* TlGaAlSb3 (P3m1): DFT-PBEsol mass density 5.876 g/cc, average nearest-neighbor distance 2.693 Å, lattice constant a 4.455 Å, lattice constant c 10.96 Å, Tl-site bond length averaged over the 4 nearest neighbours 2.817 Å
* SiGe5N8 (I-4): DFT-PBEsol mass density 5.434 g/cc, average nearest-neighbor distance 1.806 Å, lattice constant a 6.770 Å, lattice constant c 6.711 Å, Si-site bond length averaged over the 4 nearest neighbours 1.756 Å
* orthorhombic Mg2O6ScTa (Pmm2, #25): DFT-PBEsol mass density 4.199 g/cc, average nearest-neighbor distance 1.909 Å, lattice constant a 3.609 Å, b-axis length 5.627 Å, lattice constant c 7.215 Å, mean radius of the first coordination shell around the magnesium site 2.120 Å
* TaNbC2 (P3m1): DFT-PBEsol mass density 11.26 g/cc, average nearest-neighbor distance 2.216 Å, lattice constant a 3.145 Å, lattice constant c 15.39 Å, shortest Nb nearest-neighbor distance 2.219 Å
* Ag2ZnIn2S5 (P3m1): PBE+D3(BJ) mass density 4.592 g/cc, average nearest-neighbor distance 2.415 Å, lattice constant a 3.959 Å, mean radius of the first coordination shell around the zinc site 2.346 Å
* bcc Ta: DFT-PBE mass density 16.42 g/cc, average nearest-neighbor distance 2.875 Å, lattice constant a 3.320 Å, Ta-site bond length averaged over the 8 nearest neighbours 2.875 Å; vs experiment: density 16.6 g/cm³ (bulk), a = 3.303 Å (bcc, 85 K, powder X-ray diffraction)
* Zr2CN (P4/mmm): DFT-PBEsol mass density 7.066 g/cc, average nearest-neighbor distance 2.305 Å
* cubic OSeSn (P213, #198): DFT-PBEsol mass density 6.908 g/cc, average nearest-neighbor distance 2.329 Å, lattice constant a 5.901 Å, Sn-site bond length averaged over the 3 nearest neighbours 2.150 Å
* cubic perovskite CdCsF3, +1% uniaxial strain along [110]: DFT-PBEsol mass density 5.598 g/cc, average nearest-neighbor distance 2.418 Å, shortest bond length from Cs to its first coordination sphere 3.146 Å, longest center-to-vertex distance in the Cs coordination polyhedron 3.193 Å, average Poisson strain -0.330 %; vs experiment: unstrained CdCsF3 (perovskite (cubic), Pm-3m): density 5.639 g/cm³ (298 K, X-ray)
* InNa3O2 (Pmmm): DFT-PBEsol mass density 3.473 g/cc, average nearest-neighbor distance 2.256 Å, lattice constant a 3.383 Å, b-axis length 4.412 Å, lattice constant c 6.912 Å, Na-site bond length averaged over the 2 nearest neighbours 2.307 Å
* rhombohedral BiLiO2 (R-3m, #166): DFT-PBE mass density 7.438 g/cc, average nearest-neighbor distance 2.392 Å, lattice constant a 3.472 Å, lattice constant c 15.91 Å, Bi-site bond length averaged over the 6 nearest neighbours 2.427 Å
* orthorhombic AgAu2In (Amm2, #38): DFT-r2SCAN mass density 13.90 g/cc, average nearest-neighbor distance 2.897 Å, lattice constant a 4.750 Å, b-axis length 5.935 Å, lattice constant c 10.46 Å, In-site bond length averaged over the 12 nearest neighbours 2.969 Å
* rhombohedral BInPSb (R3m, #160): DFT-PBE mass density 5.171 g/cc, average nearest-neighbor distance 2.208 Å, lattice constant a 3.953 Å, lattice constant c 19.81 Å, In-site bond length averaged over the 3 nearest neighbours 2.514 Å
* pyrite-type PdS2 (Pa-3): DFT-PBE mass density 5.365 g/cc, average nearest-neighbor distance 2.203 Å, lattice constant a 5.955 Å, S-site bond length averaged over the 4 nearest neighbours 2.407 Å; vs experiment: PdS2 (Pbca): density 4.91 g/cm³
* hexagonal AgAu2 (P63/mmc, #194): DFT-PBEsol mass density 16.21 g/cc, average nearest-neighbor distance 2.705 Å, lattice constant a 4.641 Å, lattice constant c 5.510 Å, Ag-site bond length averaged over the 11 nearest neighbours 2.875 Å
* Hg2Zn2S3Se (P3m1): DFT-PBE mass density 6.064 g/cc, average nearest-neighbor distance 2.450 Å, lattice constant a 4.058 Å, lattice constant c 13.58 Å, Hg-site bond length averaged over the 4 nearest neighbours 2.592 Å
* moschelite (HgI) (I4/mmm): r²SCAN+D3(BJ) mass density 7.576 g/cc, average nearest-neighbor distance 2.697 Å, lattice constant a 4.939 Å, lattice constant c 11.77 Å, mean radius of the first coordination shell around the iodine site 2.767 Å; vs experiment: density 7.7 g/cm³ (tetragonal, X-ray density), a = 4.92, c = 11.61 Å (tetragonal)
* hexagonal Fe6Si6Ti (P6/mmm, #191): DFT-PBE mass density 5.802 g/cc, average nearest-neighbor distance 2.410 Å, lattice constant a 4.859 Å, lattice constant c 7.717 Å, Ti-site bond length averaged over the 20 nearest neighbours 2.964 Å
* rhombohedral As8Se9 (R-3m, #166): PBE+D3(BJ) mass density 5.779 g/cc, average nearest-neighbor distance 2.645 Å, lattice constant a 3.777 Å, lattice constant c 91.39 Å, mean radius of the first coordination shell around the selenium site 2.775 Å
* cubic Cd3HgTe4 (P-43m, #215), +1% biaxial strain in the (001) plane: DFT (LDA) mass density 6.506 g/cc, average nearest-neighbor distance 2.789 Å, shortest bond length from Te to its first coordination sphere 2.787 Å, longest center-to-vertex distance in the Te coordination polyhedron 2.801 Å, lattice strain Δd/d_0 of the (001) planes -1.394 %
* monoclinic AlAs3GaIn (Cm, #8): DFT-r2SCAN mass density 4.918 g/cc, average nearest-neighbor distance 2.481 Å, lattice constant a 13.63 Å, b-axis length 4.105 Å, lattice constant c 5.823 Å, β (conventional cell) 115.3 deg
* Ge3N4 (P31c): DFT-PBEsol mass density 5.211 g/cc, average nearest-neighbor distance 1.836 Å, lattice constant a 8.230 Å, lattice constant c 5.952 Å, Ge-site bond length averaged over the 4 nearest neighbours 1.843 Å; vs experiment: density 5.25 g/cm³ (α), a = 8.196, c = 5.93 Å (α)
* hexagonal Co4GaIn (P-6m2, #187): DFT (LDA) mass density 9.761 g/cc, average nearest-neighbor distance 2.357 Å, lattice constant a 4.116 Å, lattice constant c 4.873 Å, mean radius of the first coordination shell around the cobalt site 2.598 Å
* Zn3CdS2Te2 (P4/mmm): DFT-PBE mass density 5.925 g/cc, average nearest-neighbor distance 2.683 Å, lattice constant a 4.014 Å, lattice constant c 10.92 Å, Zn-site bond length averaged over the 6 nearest neighbours 2.788 Å